Simulation summary

r2SCAN+D3(BJ) predicts that POFCl2 in P21/c (at 4 GPa) has a lattice parameter a of 8.482 Å, a b lattice parameter of 5.371 Å, a c-axis lattice parameter of 8.389 Å, a ρ of 2.644 g/cm³, a nearest-neighbor distance averaged over all atoms of 1.674 Å and a minimum first-shell distance around P of 1.454 Å. HSE06 gives ε-Ti2N in P42/mnm (-0.75% uniaxial strain along [110]) a calculated Eg of 0.00 eV. When unstrained TiIrGe (Pnma) is measured, the band gap is 0 eV (a metal, no gap). HSE06 predicts that the titanium iridium germanide TiIrGe in P-6m2 (under uniaxial strain of -0.75% in the [0001] direction) has a calculated Eg of 0.00 eV. HSE06 predicts that Mg3AlGaO6 in R3m has a calculated minimum direct band gap of 4.842 eV. LDA gives intermetallic AgHf2Ti in P4/mmm a DOS near EF (about ±0.2 eV) of 0.844 states/eV per atom and an average vF of 2.725 10⁵ m/s. optB88-vdW gives intermetallic RhSn2 in I4/mcm (remark: doubtful: it includes the strain energy of another functional's geometry) a ΔEf of -0.34 eV atom⁻¹. PET-MAD-S 1.6 (machine-learned potential) predicts that the potassium vanadium bromide KVBr6 in F-43m has a ΔEf of -1.18 eV atom⁻¹. PBEsol predicts that intermetallic W8NbMo in P-1 (remark: doubtful) has a DOS near EF (about ±0.2 eV) of 0.465 states/eV per atom. r2SCAN+D3(BJ)+SOC gives In2Al2SbAs3 in Cm a volume per atom of 26.6 Å³/atom. HSE06 predicts that intermetallic WPt2 in Immm (under uniaxial strain of -2.25% in the [100] direction) has a wavenumber of the lowest-lying optical phonon at the Brillouin zone centre (negative if imaginary) of 113.5 cm-1. HSE06 predicts that Ag2Ga2Se3Te in C2 has a calculated Eg of 1.32 eV. BEEF-vdW predicts that ordered VI0.75Br1.25 in Cm (remark: not the ground state) has a volume per atom of 31.1 Å³/atom.